r²SCANh gives LiAgMgSiS4 (Pc) a cell volume per atom of 21 A^3/atom. r²SCAN gives Ru3O8 (P2_1/c, No. 14) a cell volume per atom of 11 A^3/atom. r²SCAN gives AlSiTe3 (P-31m) a cell volume per atom of 31 A^3/atom. r²SCAN gives VAlO4 (P2/c, No. 13) a cell volume per atom of 9 A^3/atom. r²SCAN gives Cd2SrO3 (Cmcm, No. 63) a cell volume per atom of 17 A^3/atom. r²SCAN+rVV10 predicts that LaBaLiTeO6 (R3, No. 146) has a cell volume per atom of 13 A^3/atom. r²SCAN gives HfScSi (Fmmm, No. 69) a cell volume per atom of 19 A^3/atom. r²SCAN+rVV10 gives MnCo3Se4 (P-3m1, No. 164) a cell volume per atom of 16 A^3/atom. Experiment gives Tl2Te (C2/c) a volume of 32.68 Å³/atom (293 K, diffraction). r²SCAN+rVV10 gives Tl2Te (P6_3/mmc, No. 194) a cell volume per atom of 33 A^3/atom. r²SCAN+rVV10 predicts that TiGeMoS4 (P1, No. 1) has a cell volume per atom of 19 A^3/atom. r²SCAN gives AlFeLiH6 (P312, No. 149) a cell volume per atom of 10 A^3/atom. Experimentally, BiKSe2 (R-3m) has a volume of 30.22 Å³/atom (298 K, diffraction). r²SCAN+rVV10 gives beta-BiKSe2 a cell volume per atom of 30 A^3/atom.